First-principles data

formula  space group  functional  volume [Å³ per atom]  measured
Mg4NiRh3  R-3m  r²SCAN  14.5  -
LiSr2AtO6  C2/m  r²SCAN  13.3  -
RbCr5Se8  C2/m  r²SCAN  22.1  -
K3Gd(PO4)2  P21/m  r²SCAN  14.0  volume 14.06 Å³/atom (293 K, diffraction)
EuCo9Si2  I41/amd  r²SCAN  12.4  -
MgRh3B  Pm-3m  r²SCAN  13.5  -
YFe2BC  Cmcm  r²SCAN  11.9  -
Y4PdAg  F-43m  r²SCAN  26.1  -